Computed values

| Formula | Space group | Method | Birefringence | Refractive index | measured |
|---|---|---|---|---|---|
| rhombohedral MoSe₂ (molybdenum(IV) selenide) | R3m, #160 | HSE06+D3, of the electrons alone, at long wavelengths | 1.115 | 3.678 | MoSe2 (2H, P63/mmc): refractive index 4.93 (at 590 nm, Kramers-Kronig reflectivity); MoSe2 (layered, uniaxial, P63/mmc): size of the birefringence 1.44 (at 1550 nm, optically negative, spectroscopic ellipsometry) |
| tetragonal CuB₃P₂S₂ | P-4m2, #115 | HSE06, of the electrons alone, at long wavelengths | 0.064 | 2.753 | - |
| cubic Ba₂SiO₄ (dibarium silicate) | P2₁3, #198 | r2SCAN0, of the electrons alone, at long wavelengths | 0.000 | 1.644 | Ba2SiO4 (Pnma): refractive index 1.83 (at 589 nm, greatest principal value, immersion) |
| orthorhombic ScAl₂N₃ | Pmn2₁, #31 | r2SCAN, of the electrons alone, at long wavelengths | 0.134 | 2.323 | - |
| orthorhombic MnTaNbO₆ | P2₁2₁2, #18 | HSE06, on the structure from r2SCAN+U, of the electrons alone, at long wavelengths | 0.088 | 2.149 | - |
| tetragonal Sr₈Be₂GeSi₅B₄O₂₈ | P-4, #81 | r2SCAN, of the electrons alone, at long wavelengths | 0.006 | 1.715 | - |
| monoclinic CaV₂O₆ (calcium metavanadate) | C2/m, #12 | r2SCAN+U, of the electrons alone, at long wavelengths | 0.234 | 1.931 | - |
| rhombohedral Al₃O₃(PO₄) | R3m, #160 | r2SCAN, of the electrons alone, at long wavelengths | 0.009 | 1.666 | - |